Q: What does HSE06+D3 give for LiSn3 (space group #122)?
A: The ρ is 6.12 g cm⁻³ and the decomposition energy (negative if stable) is 173 meV atom⁻¹.

Task: estimate the r²SCAN result for costibite cobalt antimony sulfide (space group #31).
Answer: ρ 6.91 g cm⁻³, cohesive energy 3.74 eV atom⁻¹ and density of states at the Fermi energy 0.043 per eV per atom
Measurements on it find a density of 6.89 g/cm³ (costibite, calculated from cell, X-ray).

Q: What does r²SCAN give for Zr8GeSi7 (space group Cm)?
A: The modulus of rigidity is 96 GPa and the modulus of elasticity is 237 GPa.

Task: estimate the r²SCAN result for AgBe2AlS4 (space group #82).
Answer: enthalpy of formation -1.00 eV atom⁻¹

Q: What does r²SCAN give for a neutral vacancy on the oxygen sublattice (V_O) in NiRh3O8 (space group #47)?
A: The ΔM_tot per vacancy is 2.21 μB.

Q: What does r²SCAN give for LaPd3Ga8 (space group #221)?
A: The ρ is 7.49 g cm⁻³, the decomposition energy (negative if stable) is 233 meV atom⁻¹, the cohesive energy is 3.61 eV atom⁻¹ and the density of states at the Fermi energy is 0.35 per eV per atom.

Task: estimate the a search for surface states (r2SCAN) result for Zn2Be3Ge2Si3N10 (space group Pmc21).
Answer: calculated part of the energy gap Eg taken up by surface states 0.16 eV, calculated in-gap extent of occupied surface states above the bulk VBM 0.11 eV and calculated extension of empty surface states into the gap from the conduction band edge 0.05 eV

Q: What does HSE06 give for willemite (zinc silicate)?
A: The magnetic moment per atom is 0.00 μB/atom.

Task: estimate the r²SCAN result for NbIn4 (space group Im-3m).
Answer: ρ 6.60 g cm⁻³, decomposition energy (negative if stable) 85 meV atom⁻¹, cohesive energy 3.22 eV atom⁻¹ and density of states at the Fermi energy 0.36 per eV per atom

Q: What does r2SCAN+U, scaled to measurement give for Na7Mg8Au7HfSn3Sb2O28 (space group P1)?
A: The Mn²⁺ emission energy (r2SCAN+U) is 1.68 eV.

Q: What does r²SCAN give for the (021) surface of GdAg11GaAs3Se16 (space group Cm)?
A: The specific surface energy is 0.23 J m-2.

Task: estimate the HSE06 result for Ba8Bi4ScGa3O24 (space group I4/mmm).
Answer: calculated Eg^SOC 1.36 eV

Task: estimate the r2SCAN+rVV10 result for a neutral vacancy on the silver sublattice (V_Ag) in PrAg3Se3 (space group #162) (remark: 4f moments left out).
Answer: ΔM_tot per vacancy 0.00 μB

Q: What does r²SCAN give for AlTiAsO6 (space group P321)?
A: The enthalpy of formation is -2.51 eV atom⁻¹.

Task: estimate the r2SCAN (on a learned potential's structures, which DFT didn't relax again where its forces were small, with any size correction from that potential's own relaxations) result for SLAO (space group #107) (ion: Cu, by: interstitial, directions: 1) (remark: here with no correction for the supercell's size).
Answer: interstitial Cu migration barrier along the lowest-energy path 0.71 eV

Task: estimate the PBEsol result for KSc2OTe2 (space group #123).
Answer: ρ 4.47 g cm⁻³, decomposition energy (negative if stable) 21 meV atom⁻¹ and density of states at the Fermi energy 0.41 per eV per atom

Q: What does r²SCAN give for interstitial He in Na2Hf5N6 (space group R-3m)?
A: The binding energy of an extra helium atom to the host lattice is -0.90 eV, the volume occupied by a single inserted He atom is 5.5 Å3 and the net spin moment change of the simulation cell after inserting one helium atom is 0.00 μB.

Q: What does r²SCAN give for Co2Cr3O12 (space group P21/c)?
A: The ρ is 3.61 g cm⁻³, the decomposition energy (negative if stable) is 5 meV atom⁻¹ and the cohesive energy is 4.75 eV atom⁻¹.

Q: What does r²SCAN give for Ca2GaAlO5 (space group #46)?
A: The modulus of rigidity is 78 GPa and the modulus of elasticity is 198 GPa.

Q: What does a fit to the RPA's screening (on r2SCAN's bands) give for defect chalcopyrite mercury thiogallate?
A: The inverse screening radius is 1.25 Å⁻¹.

Q: What does r²SCAN give for the (311) surface plane of beryllium aluminum oxide (space group #227) (remark: may be polar)?
A: The specific surface energy is 2.01 J m-2.

Q: What does a calculation of effective masses (r2SCAN on HSE06's structure, without spin-orbit coupling) give for Bi2MgO4 (space group #135)?
A: The magnitude of the exchange splitting of the conduction band edge is 0.00 eV, the energy separation to the next conduction band at the CBM is 0.41 eV, the smallest energy separation to the next band among states near the valence band maximum is 0.00 eV, the lowest hole effective mass in any crystal direction is 1.64 m₀, the hole effective mass in the heaviest direction is 3.95 m₀ and the energy separation between the VBM and the opposite-spin valence band edge is 0.00 eV.

Task: estimate the r²SCAN result for the (331) surface plane of RhCuAl2 (space group #225).
Answer: work function 4.61 eV

Task: estimate the HSE06 result for ReSeS (space group P-1).
Answer: calculated VBM–CBM gap 1.61 eV
As measured, ReSeS (alloy, P-1) has an optical gap of 1.39 eV (exciton peak in optical absorption).

Task: estimate the r²SCAN result for Cu17GaP9 (space group I-4m2).
Answer: ρ 6.42 g cm⁻³, decomposition energy (negative if stable) 30 meV atom⁻¹, cohesive energy 3.80 eV atom⁻¹ and density of states at the Fermi energy 0.37 per eV per atom

Q: What does r2SCAN+U give for the (100) surface of SrNiP2O7 (space group P21/c)?
A: The ΔE_ads(H2O) at a metal/metalloid cation site is -0.98 eV, the ΔE_ads(CO) at a metal/metalloid cation site is -0.54 eV and the relative energy of adsorption ΔEad(CO) − ΔEad(H2O) at a surface metal or metalloid ion is 0.44 eV.

Q: What does r2SCAN+rVV10 give for KHf4Si6Te2 (space group #65)?
A: The magnetic moment per atom is 0.00 μB/atom.

Task: estimate the r2SCAN+rVV10 result for AcCuTeS (space group P21/c).
Answer: enthalpy of formation -1.52 eV atom⁻¹

Task: estimate the r2SCAN+D4 result for Pt3Bi4 (space group R-3m).
Answer: magnetic moment per atom 0.00 μB/atom

Task: estimate the QSGW with the vertex result for KB3CN2 (space group #38).
Answer: vertex-corrected QSGW band gap 2.15 eV and Eg^dir (QSGW + vertex) 2.15 eV

Q: What does r²SCAN give for Li3Cu(SO4)2·2H2O (space group #1)?
A: The enthalpy of formation is -1.54 eV atom⁻¹.

Q: What does r²SCAN give for CaPa2HfO8 (space group #111)?
A: The atomic volume is 12.6 Å³/atom.